Calculations on zinc-blende CdSe (at 3 gigapascals) with GW (G0W0@PBE) yield a calculated energy gap of 1.4 eV. In the lab, CdSe (zincblende, F-43m) at ambient pressure shows a band gap of 1.67 eV.
Calculations on HgAs2O6 (P-31m) with HSE06@PBE yield a calculated energy gap of 2.4 eV.
Calculations on LiZnPS<sub>4</sub> (No. 82) with GGA-PBEsol yield a calculated energy gap of 2.6 eV. As measured, LiZnPS4 (I-4) has an optical gap of 3.38 eV (at an unstated temperature).
With PBE+D3, we obtain for zinc-blende BP (F-43m) a calculated energy gap of 1.2 eV. When it is measured, the band gap is 2.0 eV (zinc blende).
Calculations on matlockite-type SrFBr (P4/nmm) with HSE06@PBE yield a calculated energy gap of 6.4 eV.
Calculations on HfZrC2 (I41/amd) with PW91 yield a calculated energy gap of 0.0 eV.
With HSE06@PBE, we obtain for matlockite-type BaFBr (P4/nmm) a calculated energy gap of 6.0 eV. In the lab, it shows a band gap of 8.3 eV (excitation spectrum threshold).
With GGA-PBE, we obtain for defect chalcopyrite HgGa<sub>2</sub>Te<sub>4</sub> a calculated energy gap of 0.7 eV.
With r²SCAN, we obtain for bcc Ta (at 16 gigapascals) a calculated energy gap of 0.0 eV. When Ta (Im-3m) at ambient pressure is measured, the band gap is 0 eV (a metal, no gap).
With GW (G0W0@PBE), we obtain for CaMg<sub>2</sub>As<sub>2</sub> (No. 164) (ε<sub>biax</sub> = -0.75% in the (0001) plane) a calculated energy gap of 2.1 eV.
Calculations on ZnO (F-43m) (-2% uniaxial strain along [001]) with PBE0@PBE yield a calculated energy gap of 3.1 eV. As measured, unstrained ZnO (zinc blende, F-43m) has a band gap of 3.27 eV.
Calculations on zinc-blende AlP (No. 216) ((001) plane strained biaxially by +2%, remaining dimensions unchanged) with PBE0 yield a calculated energy gap of 3.0 eV. When unstrained AlP (zincblende, F-43m) is measured, the band gap is 2.43 eV (300 K, indirect).
Calculations on cubic LiI with HSE06@PBE yield a calculated energy gap of 5.3 eV. As measured, it has a band gap of 6.1 eV (NaCl structure).
Calculations on cubic KTaO<sub>3</sub> (at 2 gigapascals) with WC yield a calculated energy gap of 2.2 eV. Experiment gives KTaO3 (cubic perovskite, Pm-3m) at ambient pressure a band gap of 3.57 eV (electroreflectance).
With r²SCAN, we obtain for Cs<sub>2</sub>TeI<sub>6</sub> (No. 225) (at 2 gigapascals) a calculated energy gap of 1.3 eV. In the lab, Cs2TeI6 (Fm-3m) at ambient pressure shows an optical gap of 1.59 eV (approximate, UV-visible diffuse reflectance).
Calculations on ScAuO<sub>2</sub> (No. 194) with LDA yield a calculated energy gap of 1.9 eV.
Calculations on AgCuTi<sub>2</sub> (No. 156) with GGA-PBE yield a calculated energy gap of 0.0 eV.
With GGA-PBE, we obtain for PtBi<sub>2</sub> (No. 205) (in the unit cell of PtSb<sub>2</sub>) a calculated energy gap of 0.0 eV. In the lab, unstrained PtBi2 (β, Pa-3) shows a band gap of 0 eV (a metal, no gap).
With PBE0, we obtain for InN a calculated energy gap of 1.3 eV. Measurements on InN (P63mc) find a band gap of 0.7 eV (300 K, direct).
With HSE06@PBE, we obtain for Zn<sub>2</sub>STe (No. 115) (ε<sub>biax</sub> = +1.2% in the (001) plane) a calculated energy gap of 1.8 eV. In the lab, unstrained ZnS0.5Te0.5 (alloy) shows a band gap of 2.36 eV.
With r²SCAN, we obtain for YScGa<sub>2</sub>N<sub>4</sub> (No. 99) a calculated energy gap of 0.9 eV.
Calculations on rock-salt NaF (Fm-3m) (+2% uniaxial strain along [111], other dimensions held) with HSE06@PBE yield a calculated energy gap of 8.3 eV. Experiment gives unstrained NaF (Fm-3m) a band gap of 11.5 eV.
With SCAN, we obtain for cubic Laves phase LaAl2 (Fd-3m) a calculated energy gap of 0.0 eV. Measurements on it find a band gap of 0 eV (a metal, no gap).
Calculations on AlB3As4 (P-43m) with GGA-PBEsol yield a calculated energy gap of 0.8 eV.